At the PET-MAD-S 1.6+D3(BJ) (machine-learned potential) level, ordered Al1.5In0.5Se5 (space group P1) shows an atomic volume of 25.9 A^3/atom.
According to PET-OMAD-S (machine-learned potential), AgBr2Cl (space group C2/m) has an atomic volume of 27.2 A^3/atom.
According to vdW-DF, the (010) surface plane of La6S2SeTe3 (space group C2/m) (6.4 Å film) has an electronic DOS in a window of about ±0.2 eV centered on the Fermi energy of 0.679 states/eV per atom.
According to r2SCAN+D3(BJ), Hf2Se8TiZr (space group P2) has an atomic volume of 24.4 A^3/atom.
According to DFT-LDA, a neutral Ag vacancy in AgCuPS4 (space group I-4) (35-atom cell, from the pure elements) (remark: doubtful: it includes the strain energy of another functional's geometry) has a formation energy E_f of 1.25 eV.
According to r²SCAN, the (110) surface plane of IrMnSnTi (space group F-43m) (6.5 Å film) (remark: doubtful) has a surface energy per unit area of 1.04 J m-2.
At the r²SCAN level, aluminum at the platinum position in CoCu2Pt (space group P4mm) (1 in 8) shows a unit cell dimension a of 2.641 Å, a lattice constant c of 7.112 Å, an average distance from the dopant site to its 12 nearest neighbors of 2.622 Å and a lattice volume change on a per-atom basis of -0.325 %.
When Mn3Si (Fm-3m) is measured, the ordered moment is 0.19 μB (single crystal, for Mn, single-crystal neutron diffraction). At the SCAN+rVV10 level, D03 trimanganese silicide (remark: doubtful: the run may have ended in a false, metastable or unconverged electronic or spin state) shows an electronic DOS in a window of about ±0.4 eV centered on the Fermi energy of 0.530 states/eV per atom, a spin polarization P close to the Fermi level of -58.15 % and a maximum local spin moment of 1.425 μB.
According to r²SCAN, the (001) surface plane of Ca3N3V (space group Cmcm) (10.0 Å film) has a surface energy per unit area of 0.94 J m-2.
According to r2SCAN+D3(BJ)-ATM+SOC, a neutral hydrogen interstitial defect in Ag5Pt3 (space group R-3m) (32-atom cell, Pt-rich) (remark: doubtful) has a formation energy E_f of -0.03 eV.
At the MGGAC level, hafnium at the zirconium position in Ni4P2Zr (space group P4_2/mnm) (1 in 4) (remark: doubtful: the average over energy may be far from the value at the Fermi level itself, and can even change the other way) shows an electronic DOS in a window of about ±0.4 eV centered on the Fermi energy of 0.681 states/eV per atom.
According to HSE, the (010) surface plane of AuBaSbSe3 (space group P2_1/m) (4.1 Å film) has an electron affinity (EA) of 4.19 eV.